{"formula": "Co4PtAl5", "sg": "P4/mmm, no. 123", "case": "[110], [001] shear strain component = +1.12%", "xc": "HSE06", "density of states within about 0.2 eV of the Fermi level [states/eV per atom]": 0.130, "energy relative to the unstrained cell [meV/atom]": 0.553, "shear stress [GPa]": 1.365}
{"formula": "VSe4", "sg": "P4/mcc, no. 124", "xc": "SG4", "density of states within about 0.2 eV of the Fermi level [states/eV per atom]": 0.314, "shear modulus (Hill average) [GPa]": 35.51, "Young's modulus (Hill average) [GPa]": 88.33, "elastic constant C11 [GPa]": 129.8, "elastic constant C12 [GPa]": 28.42, "elastic constant C13 [GPa]": 18.15}
{"formula": "HfVInN", "sg": "P-3m1, no. 164", "xc": "HSE06", "density of states within about 0.2 eV of the Fermi level [states/eV per atom]": 0.312}
{"formula": "BaCuPF", "sg": "P4/nmm, no. 129", "xc": "optPBE-vdW", "density of states within about 0.2 eV of the Fermi level [states/eV per atom]": 0.375}
{"formula": "Hf2MoIn", "sg": "P4/mmm, no. 123", "xc": "r2SCAN", "density of states within about 0.2 eV of the Fermi level [states/eV per atom]": 0.509, "mean Fermi velocity [10⁵ m/s]": 4.447, "Drude plasma energy (mean over directions) [eV]": 3.980, "Drude plasma energy (in the basal plane) [eV]": 4.119, "Drude plasma energy (along c) [eV]": 3.686, "resistivity times mean free path, ρλ (mean over directions) [10⁻¹⁶ Ω m²]": 16.34}
{"formula": "D022 VPd3", "sg": "I4/mmm", "case": "+2% biaxial strain in the (001) plane, other dimensions held", "xc": "AM05+SOC", "density of states within about 0.2 eV of the Fermi level [states/eV per atom]": 0.906, "largest spin moment on one atom [μB]": 0.611, "largest orbital moment on one atom, in size [μB]": 0.008}
{"formula": "ZrIrCuZn", "sg": "I-4m2, no. 119", "case": "lattice fixed to that of ZrIrPtZn", "xc": "HSE06", "density of states within about 0.2 eV of the Fermi level [states/eV per atom]": 0.463, "mean Fermi velocity [10⁵ m/s]": 3.692}
{"formula": "TiNb3C2N2", "sg": "I4/mmm", "xc": "HSE06", "density of states within about 0.2 eV of the Fermi level [states/eV per atom]": 0.331}
{"formula": "InGa2N2As", "sg": "P3m1, no. 156", "case": "at a pressure of 10 GPa", "xc": "r²SCAN+D4", "density of states within about 0.2 eV of the Fermi level [states/eV per atom]": 0.070}
{"formula": "YZr2Rh", "sg": "P4mm, no. 99", "xc": "r2SCAN", "density of states within about 0.2 eV of the Fermi level [states/eV per atom]": 1.172, "mean Fermi velocity [10⁵ m/s]": 2.651, "Drude plasma energy (mean over directions) [eV]": 3.814, "Drude plasma energy (in the basal plane) [eV]": 4.239, "resistivity times mean free path, ρλ (mean over directions) [10⁻¹⁶ Ω m²]": 12.23, "resistivity times mean free path, ρλ (in the basal plane) [10⁻¹⁶ Ω m²]": 9.932}
{"formula": "LiRhPdZn", "sg": "F-43m", "xc": "r²SCAN+rVV10", "density of states within about 0.2 eV of the Fermi level [states/eV per atom]": 0.485, "mean Fermi velocity [10⁵ m/s]": 5.849}
{"formula": "Cu6In2N", "sg": "Fm-3m, no. 225", "case": "lattice fixed to that of Ni6In2N", "xc": "HSE06", "density of states within about 0.2 eV of the Fermi level [states/eV per atom]": 0.362}
{"formula": "Be5Cu", "sg": "F-43m, no. 216", "case": "lattice fixed to that of Be5Pd", "xc": "LDA", "density of states within about 0.2 eV of the Fermi level [states/eV per atom]": 0.156}
{"formula": "CoAl4", "sg": "R-3m", "xc": "r²SCAN+rVV10", "density of states within about 0.2 eV of the Fermi level [states/eV per atom]": 0.416, "spin polarisation near the Fermi level [%]": -23.77, "largest spin moment on one atom [μB]": 1.049}
{"formula": "BaMnGe", "sg": "P4/nmm", "xc": "r2SCAN", "density of states within about 0.2 eV of the Fermi level [states/eV per atom]": 0.549, "spin polarisation near the Fermi level [%]": 6.27, "largest spin moment on one atom [μB]": 4.166, "observed": "ordered moment 3.7 μB (for Mn, by neutron diffraction)"}
{"formula": "AgAl3", "sg": "P21/m", "xc": "HSE06", "remark": "doubtful: the k-mesh, or the interpolation on it, may be too coarse", "density of states within about 0.2 eV of the Fermi level [states/eV per atom]": 0.372}
{"formula": "Au3InBi2", "sg": "I4/mmm", "xc": "optB88-vdW", "remark": "doubtful", "density of states within about 0.2 eV of the Fermi level [states/eV per atom]": 0.493}
{"formula": "Hg4SSe2Te", "sg": "P2/m", "xc": "r2SCAN", "remark": "doubtful", "density of states within about 0.2 eV of the Fermi level [states/eV per atom]": 0.473}
{"formula": "Nb5Mo3", "sg": "P4/mmm, no. 123", "xc": "r2SCAN", "density of states within about 0.2 eV of the Fermi level [states/eV per atom]": 0.816}
{"formula": "YPt2Al3", "sg": "P6/mmm, no. 191", "xc": "r²SCAN+SOC", "density of states within about 0.2 eV of the Fermi level [states/eV per atom]": 0.396}
{"formula": "ScGaAl", "sg": "P-6m2, no. 187", "xc": "MS1", "density of states within about 0.2 eV of the Fermi level [states/eV per atom]": 0.369, "mean Fermi velocity [10⁵ m/s]": 5.844}
{"formula": "palladium (Pd)", "xc": "TPSS", "density of states within about 0.2 eV of the Fermi level [states/eV per atom]": 2.217, "mean Fermi velocity [10⁵ m/s]": 2.900, "Drude plasma energy (mean over directions) [eV]": 7.270, "resistivity times mean free path, ρλ (mean over directions) [10⁻¹⁶ Ω m²]": 4.300, "observed": "plasma energy 6.5 eV (crystalline, Drude fit)"}
{"formula": "Hf2RuCu", "sg": "Fm-3m, no. 225", "case": "+0.8% strain applied along the [110] axis", "xc": "r²SCAN+SOC", "density of states within about 0.2 eV of the Fermi level [states/eV per atom]": 0.654, "mean Fermi velocity [10⁵ m/s]": 3.656, "energy relative to the unstrained cell [meV/atom]": 0.495, "uniaxial stress, positive in tension [GPa]": 1.186}
{"formula": "HfTiNbCu", "sg": "P4mm, no. 99", "xc": "HSEsol", "density of states within about 0.2 eV of the Fermi level [states/eV per atom]": 0.839, "mean Fermi velocity [10⁵ m/s]": 4.160}